SCAN predicts that LiYPdGe [F-43m] has a theoretical minimum direct band gap of 1.033 eV.
SCAN+rVV10 predicts that MgCd3S4 [P3m1] has a theoretical minimum direct band gap of 1.887 eV.
HSE06 gives CdIn2SiO6 [R3] (+2.25% biaxial strain parallel to (0001), zero out-of-plane strain) a theoretical minimum direct band gap of 2.909 eV.
As measured, unstrained ZrO2 (monoclinic, P21/c) has a smallest direct gap of 5.3 eV (electron energy loss spectroscopy). HSE12s gives rutile-type ZrO2 ((001)-plane biaxial strain: +3%) a theoretical minimum direct band gap of 5.394 eV.